* CsTaOI3Br [P1]: RS-DDH+SOC theoretical min. direct gap 2.119 eV
* CaSe2 [I4/mcm]: WC theoretical min. direct gap 1.592 eV
* PbCd3S4 [Cm], +1% isotropic strain within the (100) plane: DFT (LDA) theoretical min. direct gap 1.560 eV
* YAuO2 [R-3m]: HSEsol theoretical min. direct gap 3.575 eV
* BaCdO2 [R-3m]: DFT-HSE06 theoretical min. direct gap 3.609 eV
* ordered Mg0.5Zn0.5O [P-3m1], uniaxial [0001] strain of -0.5%: DFT-PBEsol theoretical min. direct gap 1.900 eV; vs experiment: Mg0.5Zn0.5O (alloy, P63mc): band gap = 4.5 eV (film)
* SnSi5 [I-4m2], uniaxial ε_[001] = +3%, ε⊥ = 0: GW (G0W0 from HSE06) theoretical min. direct gap 1.129 eV
* Ru2Ge3 [P-4c2]: MN12-SX theoretical min. direct gap 1.194 eV; vs experiment: band gap = 0.34 eV (tetragonal high-temperature phase, high-temperature phase, gap derived from resistivity, resistivity vs temperature)
* CdI2-type SiS2 [P-3m1]: HSE06+D3(BJ) theoretical min. direct gap 2.911 eV
* Hg4ZnS5 [I-4m2], +1% uniaxial strain along [100], other dimensions held: DFT-HSE06 theoretical min. direct gap 0.726 eV, strain energy Es 0.722 meV atom⁻¹, σ (uniaxial, tension positive) 0.935 GPa
* ZrSn2S3Se3 [P3m1], +1.5% uniaxial strain along [11-20]: GW (G0W0 from r²SCAN) theoretical min. direct gap 2.093 eV
* AlNbO4 [P2/c], +1% isotropic strain within the (100) plane: GW (G0W0 from PBEsol) theoretical min. direct gap 5.021 eV
* MgZn2Se3 [P3m1]: M06-HF theoretical min. direct gap 7.702 eV
* LiHfIrGe [F-43m], [001]–[110] shear strain: +4.5%: DFT-r2SCAN theoretical min. direct gap 1.590 eV
* Ba2YAlO5 [Imma]: DFT-HSE06 theoretical min. direct gap 4.557 eV
* PtSiS [Pca21], at p = 5 GPa: DFT-r2SCAN theoretical min. direct gap 2.067 eV
* YNbO4 [C2/m]: vdW-DF-C09 theoretical min. direct gap 3.751 eV; vs experiment: YNbO4 (C2/c): band gap = 4.1 eV
* rhombohedral Ca3SiO5 [R3m], -1.2% biaxial strain in the (10-10) plane: DD-RSH-CAM theoretical min. direct gap 6.714 eV
* spinel CdIn2O4, -1.2% isotropic strain within the (111) plane: DD-RSH-CAM theoretical min. direct gap 3.830 eV
* CsNaTeBr4Cl2 [C2]: HSE12 theoretical min. direct gap 3.798 eV, Hill-averaged shear modulus GH 3.06 GPa, Hill Young's modulus EH 8.22 GPa, Poisson's ratio (Voigt–Reuss–Hill average) 0.341, longitudinal acoustic velocity (polycrystalline average) 2.033 km/s, polycrystalline transverse sound velocity 0.998 km/s
* ZnAl4As4S [R3m], +2.4% isotropic strain within the (0001) plane: DFT-HSE06 theoretical min. direct gap 2.239 eV
* Na2AcYSe4 [P2/m]: optB86b-vdW theoretical min. direct gap 2.047 eV
* Li4CaN2 [I41/amd], at the lattice parameters of Li4SrN2: DFT-HSE06 theoretical min. direct gap 2.134 eV
* Li2GeSe3 [Imm2], +2% biaxial strain in the (001) plane, other dimensions held: DD-RSH-CAM theoretical min. direct gap 2.181 eV